DFT results

Within r²SCAN, LuMnSi (P4/nmm, no. 129) is found to have a formation energy from the elements of -0.6 eV per atom.
Within r²SCAN, InAlN₂ (I-42d, no. 122) is found to have a volume per atom of 13 Å³ per atom.
Within r2SCAN+rVV10, MnTiO3 (R3c) is found to have a volume per atom of 11 Å³ per atom. As measured, MnTiO3 (R-3) has a volume of 10.89 Å³/atom (diffraction).
Within r²SCAN, LiCuFeF6 (Pc) is found to have a formation energy from the elements of -2.5 eV per atom.
NiVBr₆ (R-3, no. 148) was studied in r2SCAN+U+rVV10, where its volume per atom equals 24 Å³ per atom.
Within r2SCAN+U, Ba₂FeZrO₆ (R-3m, no. 166) is found to have a D_calc of 6.34 g/cm^3 and a ΔE vs. competing phases of 43 meV atom⁻¹.
PbNbSe₃ (Pma2, no. 28) was studied in r²SCAN, where its calculated VBM–CBM gap equals 0.0 eV.
cotunnite-type zirconium(IV) oxide (Pnma, no. 62) was studied in GGA-PBE, where its magnetization M equals 0.0 Bohr magnetons per atom.
Within r2SCAN+U, tetragonal spinel CaMn₂O₄ is found to have a magnetization M of 0.0 Bohr magnetons per atom.
Co₂NiGa₂ (I4/mmm, no. 139) (double counting: fixed, kelvin: 600) was studied in PBEsol+DMFT at 600 K with a fixed double counting, where its magnetic-ion share of the DMFT DOS at the gap edge where that share is smaller (0 if gapless or if a wide band sets the gap) equals 0.0 %.
Within GGA-PBEsol, BaNiS2 (P4/nmm) is found to have a formation energy from the elements of -1.3 eV per atom.
Within r²SCAN, cobalt tetraboride (CoB₄) (Pnnm, no. 58) is found to have a D_calc of 4.69 g/cm^3, a ΔE vs. competing phases of 89 meV atom⁻¹, an E_coh of 5.92 eV per atom and a D(E_F) of 0.19 per eV per atom.
Within HSE, Cs2Na2TeSe (P4mm) is found to have a calculated E_g (direct) of 2.90 eV.
Within r²SCAN, Hf3Ni3GaSi2 (P-62m) is found to have a magnetization M of 0.0 Bohr magnetons per atom.
Within r2SCAN+U, NaV₂O₄ (Pnma, no. 62) is found to have a formation energy from the elements of -2.4 eV per atom.
LiOsWO6 (P321) was studied in HSE, where its calculated VBM–CBM gap equals 1.6 eV.
lithium beryllium phosphate (LiBePO₄) (I-4, no. 82) was studied in r²SCAN, where its formation energy from the elements equals -2.7 eV per atom.
1T-manganese(IV) oxide was studied in r2SCAN+rVV10, where its calculated VBM–CBM gap equals 2.2 eV. Experiment gives MnO2 (β, P42/mnm) a band gap of 0.26 eV.
LuScAs2 (P-4m2) was studied in r²SCAN, where its shear modulus G equals 10 GPa and its modulus of elasticity equals 29 GPa.
Within G₀W₀@r2SCAN (with r2SCAN's spin-orbit coupling added), Tl3AsS3 (R3m) is found to have a calculated smallest direct gap from G0W0 with spin-orbit coupling of 1.75 eV and a calculated G0W0+SOC direct–fundamental gap difference of 0.00 eV.
half-Heusler TiIrAs (F-43m) was studied in r²SCAN, where its volume per atom equals 17 Å³ per atom.
WMoO₆ (P1, no. 1) was studied in r²SCAN, where its formation energy from the elements equals -2.2 eV per atom.
Within r2SCAN+rVV10, Tl₂InBr₃ (Cmcm, no. 63) is found to have a calculated VBM–CBM gap of 1.9 eV.
Na2NiAlO4 (P-1) was studied in r2SCAN+U, where its mean altermagnetic spin-splitting energy ⟨ΔE⟩ equals 0.000 eV, its max. AM spin splitting equals 0.00 eV and its current spin polarization along the optimal direction equals 0.0 %.
CsPtO3 (P63/mmc) was studied in vdW-DF3-opt2, where its D_calc equals 6.75 g/cm^3, its ΔE vs. competing phases equals -33 meV atom⁻¹ and its D(E_F) equals 0.48 per eV per atom.
Within r²SCAN, Ba₂OTe (P4/nmm, no. 129) is found to have a D_calc of 5.37 g/cm^3, a ΔE vs. competing phases of -46 meV atom⁻¹ and an E_coh of 4.78 eV per atom.
NaPtCd₂ (Fm-3m, no. 225) was studied in r²SCAN, where its shear modulus G equals 23 GPa and its modulus of elasticity equals 63 GPa.
CsLuCd₃S₅ (R3m, no. 160) was studied in r²SCAN, where its D_calc equals 5.05 g/cm^3, its ΔE vs. competing phases equals 14 meV atom⁻¹ and its E_coh equals 3.59 eV per atom.
Lu2YIr (Pnma) was studied in r²SCAN, where its q_Bader(Ir) equals -3.13 e.
K₂Ni(OH)₆ (R-3, no. 148) was studied in GGA-PBE, where its D_calc equals 2.63 g/cm^3, its ΔE vs. competing phases equals 32 meV atom⁻¹ and its E_coh equals 3.70 eV per atom.
MnFe₃B₄ (Pmc2₁, no. 26) was studied in GGA-PBE, where its magnetization M equals 0.7 Bohr magnetons per atom.
Within r²SCAN, Ba2Ir2Cd (Immm) is found to have a D_calc of 9.71 g/cm^3, an E_coh of 4.09 eV per atom and a D(E_F) of 0.62 per eV per atom.